First-principles data

With DFT (r2SCAN), we obtain for tetragonal TiZrMg2O6 (I4/m, no. 87) a calculated smallest direct gap of 3.274 eV.
With HSE06@PBE, we obtain for trigonal Ga4TeSe3 (P3m1, no. 156) (-0.5% [0001] uniaxial strain) a calculated smallest direct gap of 1.046 eV.
When unstrained BaTiO3 (tetragonal, P4mm) is measured, the smallest direct gap is 3.05 eV (single crystal, 298 K, from k^2 extrapolation, optical absorption edge). With GW (G0W0@PBE), we obtain for orthorhombic perovskite barium titanium oxide ((010)-plane biaxial strain: +1.5%) a calculated smallest direct gap of 3.999 eV.
Experimentally, BN (hexagonal (h-BN), P63/mmc) has a smallest direct gap of 6.4 eV (film, 300 K, photocurrent spectroscopy). With GFN1-xTB (tight binding), we obtain for c-boron nitride (at a pressure of 4.5 GPa) a calculated smallest direct gap of 9.971 eV.
With DFT (PBEsol), we obtain for tetragonal Al2InF9 (P4/mmm, no. 123) (at a pressure of 1.5 GPa) a calculated smallest direct gap of 5.287 eV.
With PBE+D3(BJ), we obtain for orthorhombic MgCaAsI (Pmm2, no. 25) a calculated smallest direct gap of 1.454 eV.
Calculations on tetragonal GeSiO4 (I-4, no. 82) with HSE06@PBE yield a calculated smallest direct gap of 6.776 eV.
With HSE06@PBE, we obtain for tetragonal Cs2Ge2Cl3Br3 (P-4m2, no. 115) a calculated smallest direct gap of 0.976 eV.
With HSE06@PBE, we obtain for tetragonal PbCdNa2O4 (I-4m2, no. 119) (at a pressure of 3 GPa) a calculated smallest direct gap of 2.609 eV.
With revTPSS, we obtain for hexagonal PbYAsI2 (P-6m2, no. 187) a calculated smallest direct gap of 0.964 eV.
With AM05, we obtain for rhombohedral GaInSc2O6 (R3, no. 146) a calculated smallest direct gap of 3.357 eV.
Calculations on monoclinic Cd4S2SeTe (Cm, no. 8) ([010] axis strained by +3%, remaining dimensions unchanged) with HSE06@PBE yield a calculated smallest direct gap of 1.273 eV.
With r2SCAN0, we obtain for tetragonal HfTiO4 (hafnium titanate) (P4/nbm, no. 125) (Pban symmetry before relaxation) a calculated smallest direct gap of 5.875 eV.
As measured, unstrained CuGaSe2 (chalcopyrite, I-42d) has a band gap of 1.7 eV (298 K). With DFT (PBEsol), we obtain for chalcopyrite CGSe (-1% [001] uniaxial strain) (remark: doubtful: the gap is so narrow that the bands may be crossed or inverted) a calculated smallest direct gap of 0.121 eV.
Calculations on trigonal LaYO3 (lanthanum yttriate) (P3m1, no. 156) ((10-10)-plane biaxial strain: +1.5%) with HSE06@PBE yield a calculated smallest direct gap of 6.332 eV.
With DFT (PBE), we obtain for orthorhombic PbZrO3 (lead zirconium oxide) (Amm2, no. 38) a calculated smallest direct gap of 2.931 eV.
With DFT (PBE), we obtain for tetragonal Ti2AgScO6 (I-42m, no. 121) a calculated smallest direct gap of 1.794 eV.
Calculations on a 2D sheet of GaTe (gallium monotelluride) with HSE06@PBE yield a calculated smallest direct gap of 2.338 eV.
Calculations on GeSi5N8 (I-4) (+2% biaxial strain in the (001) plane) with PBE+D3 yield a calculated smallest direct gap of 3.691 eV.
Calculations on orthorhombic InB2N3 (Cmc21, no. 36) with PBE0@PBE yield a calculated smallest direct gap of 2.772 eV.
Calculations on a 2D sheet of ScGe2SbS5 (biaxial in-plane strain ε = +1%) with PBEsol+SOC yield a calculated smallest direct gap of 0.701 eV.
When SnSe2 (P-3m1) is measured, the smallest direct gap is 1.62 eV (CdI2 type, single crystal, 300 K, forbidden direct transitions, optical absorption edge). With GW (G0W0@PBE), we obtain for 1T-stannic selenide (P-3m1, no. 164) a calculated smallest direct gap of 1.331 eV.
Calculations on rhombohedral CdMgSTe (R3m, no. 160) ((11-20)-plane biaxial strain: +1%) with revPBE yield a calculated smallest direct gap of 0.712 eV.
Calculations on phenacite-type trigermanium tetranitride (+2.4% [0001] uniaxial strain) with HSE06@PBE yield a calculated smallest direct gap of 3.192 eV.